DFT results

| formula | symmetry | case | experiment | functional | remark | result |
|---|---|---|---|---|---|---|
| Ru7Ti | Fm-3m, No. 225 | - | - | r2SCAN-L | - | density of states N(E) averaged over approximately EF ± 0.2 eV 1.121 states/eV per atom |
| ZnCu2Ni6 | Fmmm, No. 69 | - | - | HSE06 hybrid DFT | doubtful: the cell isn't fully relaxed | cell volume per atom 11.9 Å3/atom |
| Sn2Ni5 | P4/mmm, No. 123 | with the lattice vectors of Pt5Sn2 | - | r2SCAN meta-GGA | - | density of states N(E) averaged over approximately EF ± 0.2 eV 0.674 states/eV per atom; VRH shear modulus G 23.28 GPa; Young's modulus (Voigt–Reuss–Hill average) 54.65 GPa; c11 52.53 GPa; c12 9.46 GPa; c13 18.55 GPa |
| Hg2InBi5 | Cm | - | - | PET-OMat-S (machine-learned potential) | doubtful: it relaxed to a cell whose proportions differ from the given one's by over 8%; without LO-TO splitting | highest-frequency Γ mode without LO–TO splitting 98 1/cm |
| NiCa4S6 | R-3c, No. 167 | - | - | HSE06 hybrid DFT | - | computed lowest direct bandgap 1.008 eV |
| ordered Ga0.2In0.6Al0.2N | R3m, No. 160 | uniaxial [11-20] strain of -0.75% | - | r2SCAN+D4 | - | cell volume per atom 13.5 Å3/atom |
| Pt5Ir | C2/m, No. 12 | 4 GPa | - | r2SCAN meta-GGA | - | cell volume per atom 14.9 Å3/atom |
| CoUP2 | P4/nmm, No. 129 | - | - | PBEsol+SOC | - | magnetic moment per atom 0.30 μ_B/atom |
| U2N2Te | P-3m1, No. 164 | - | U2N2Te (I4/mmm): volume = 19.80 Å³/atom (diffraction) | GGA-PBEsol | - | cell volume per atom 18.3 Å3/atom |
| Li2MgCl4 | Cmmm | - | - | PET-MAD-S 1.6+D3(BJ) (machine-learned potential) | - | K0 29 GPa |
| ordered In0.2Ga0.4Al0.4P | I-4m2, No. 119 | - | - | PET-OMat-S (machine-learned potential) | - | c44 56.01 GPa; νH 0.255; empirically predicted hardness HV 6.591 GPa; polycrystalline longitudinal sound velocity 6.152 km s⁻¹; polycrystalline transverse sound velocity 3.526 km s⁻¹; Debye characteristic temperature from elastic data 416.8 K |
| CdSiP2 | I-42d, No. 122 | uniaxial [110] strain of -2.4% | - | HSE06 hybrid DFT | - | average electron effective mass 0.32 m_e |
| Hg2PbSiAs4 | I-42m | - | - | GGA-PBEsol | - | computed electronic band gap 0.00 eV |
| Li4CdN2 | C2/m | -2.4% biaxial strain in the (0001) plane | - | HSE06 hybrid DFT | doubtful | average electron effective mass 0.56 m_e |
| AgAu2Ni3Sb2 | Amm2, No. 38 | - | - | PET-OMat-S (machine-learned potential) | - | lowest zone-center optical phonon frequency (negative if imaginary) 24.13 1/cm |
| ordered Hf0.5Zr0.5Sb0.5P0.5 | P-6m2, No. 187 | - | - | WC | doubtful: it includes the strain energy of another functional's geometry | ΔHf -1.14 eV atom⁻¹ |
| SrRaSTe | Cm, No. 8 | - | - | r2SCAN meta-GGA | - | ΔHf -2.13 eV atom⁻¹ |
| Pd3Lu | Pm-3m, No. 221 | - | - | rev-vdW-DF2 | - | c44 84.77 GPa; νH 0.309; polycrystalline longitudinal sound velocity 4.415 km s⁻¹; polycrystalline transverse sound velocity 2.320 km s⁻¹; Debye characteristic temperature from elastic data 302.5 K |
| Cu4Pd3Mn | Immm, No. 71 | - | - | DFT-LDA | - | density of states N(E) averaged over approximately EF ± 0.2 eV 0.341 states/eV per atom; spin polarization around the Fermi energy -22.92 %; maximum spin magnetic moment on a single atom 3.770 Bohr magnetons |
| Ni3Pt4Co3Mn2 | P2/m, No. 10 | +3% (001) biaxial strain | - | GGA-PBEsol | - | cell volume per atom 12.7 Å3/atom |
| Zn4Co3Fe | P4/mmm, No. 123 | - | - | r2SCAN meta-GGA | - | cell volume per atom 12.3 Å3/atom |
| Co2SSe2 | R-3m, No. 166 | - | - | rev-vdW-DF2 | - | cell volume per atom 15.9 Å3/atom |
| Ga3AlSe3S | P3m1 | - | - | TPSSh | - | computed electronic band gap 1.69 eV |
| Al2B6N5P3 | P3m1, No. 156 | uniaxial [1-100] strain of +2% | - | GGA-PBEsol | - | cell volume per atom 9.3 Å3/atom |